Computed values

## RaHgTeS (P63mc)
vdW-DF-cx results
enthalpy of formation: -0.95 eV/atom

## LuF3 (lutetium fluoride) (P63/m), temperature: 300
Boltzmann equation in PET-MAD, on a structure that the potential relaxed and DFT didn't results
average lattice thermal conductivity at 300 K from the Boltzmann transport equation with a machine-learned potential: 6.29 W/mK
MLIP-BTE lattice thermal conductivity κ_L in the best-conducting direction at 300 K: 8.78 W/mK
phonon thermal conductivity κ_ph in the direction where it is lowest, from the Boltzmann equation with an ML potential at 300 K: 5.04 W/mK
lattice thermal conductivity anisotropy ratio κ_max/κ_min at 300 K (BTE, machine-learned potential): 1.74
directionally averaged lattice thermal conductivity κ_L of the isotopically pure crystal at 300 K from the phonon BTE with an ML potential: 6.29 W/mK
mean relative phonon linewidth at 300 K (BTE, machine-learning potential): 2.5 %

## AlSn2Cl7 (P31m)
the Bethe-Salpeter equation (on r²SCAN's bands) results
lowest singlet exciton binding energy from the Bethe–Salpeter equation: 0.709 eV
splitting between the lowest singlet and the lowest bright exciton: 257 meV
total oscillator strength of the lowest bright exciton: 0.30 per nm³
oscillator strength of the first bright exciton along its strongest polarization direction: 0.9 per nm³
singlet–triplet energy gap ΔE_ST: 491.8 meV

## Mg(BF4)2 (magnesium tetrafluoroborate) (P1)
r²SCAN+rVV10 results
remark: without LO-TO splitting
highest phonon wavenumber at q = 0 (without LO–TO splitting): 1243 cm-1

## Nd4Cu3As8 (P-42m)
r²SCAN results
enthalpy of formation: -0.97 eV/atom

## SnWO4 (P2/c)
HSE results
theoretical bandgap energy: 3.10 eV
experiment: SnWO4 (β, cubic, P213): band gap 2.6 eV

## C54 TiGe2 (Fddd)
r²SCAN+rVV10 results
average volume per atom: 15.7 Å3/atom
experiment: volume 15.97 Å³/atom (diffraction)

## Na5HfNb3O12 (P3)
r²SCAN results
theoretical bandgap energy: 2.74 eV

## SnNbSe2 (P-6m2)
r²SCAN, from the optical spectrum results
Drude plasma energy ħω_p: 3.92 eV

## BaSrNiCu (P63mc)
r²SCAN results
average volume per atom: 32.0 Å3/atom

## Hg3PtSe2F6 (P-3m1)
r²SCAN+D4 results
enthalpy of formation: -1.22 eV/atom

## Li2AuSb (P63/mmc)
r²SCAN+rVV10 results
enthalpy of formation: -0.55 eV/atom

## Cs2NaLi5S4 (Cm)
r²SCAN results
enthalpy of formation: -1.39 eV/atom

## delafossite AgScO2
G0W0@r²SCAN (with r²SCAN's spin-orbit coupling added) results
theoretical min. direct gap (G0W0, incl. SOC): 4.32 eV
theoretical difference between the direct and fundamental band gaps (G0W0+SOC): 0.63 eV

## Sm3SbO7 (Amm2)
r²SCAN results
enthalpy of formation: -3.17 eV/atom

## La2Ga2Te (P63/mmc)
r²SCAN+rVV10 results
density: 6.46 g/cm³
energy relative to competing phases: 19 meV per atom
E_coh: 4.67 eV/atom
Fermi-level density of states: 0.19 per eV per atom